formula  space group  theory  ΔHf [eV atom⁻¹]  experiment
Cr2O4Si  #70  LAK  -2.4  -
B6Nd  #221  PBEsol  -0.5  formation enthalpy = -327 kJ/mol (at 298 K)
B4C  Cm  revTPSS  -0.1  B4C (R-3m): formation enthalpy = -71 kJ/mol (298 K)
Ni3P  #82  HSE06  -0.5  formation enthalpy = -50.2 kcal/mol (298 K)